HSE06 hybrid DFT run on ordered W₀.₅Mo₀.₅Si₂ (space group #129) finished: mean atomic volume = 13 A^3/atom
GGA-PBEsol run on TiSe (space group Pm-3m) finished: mean atomic volume = 16 A^3/atom [measured: TiSe (P63/mmc): volume = 17.06 Å³/atom (diffraction)]
GFN1-xTB (tight binding) run on Ag₉Cu (space group #123) finished: mean atomic volume = 18 A^3/atom
optB88-vdW run on Cu₆SnWSe₄S₄ (space group #44) finished: mean atomic volume = 22 A^3/atom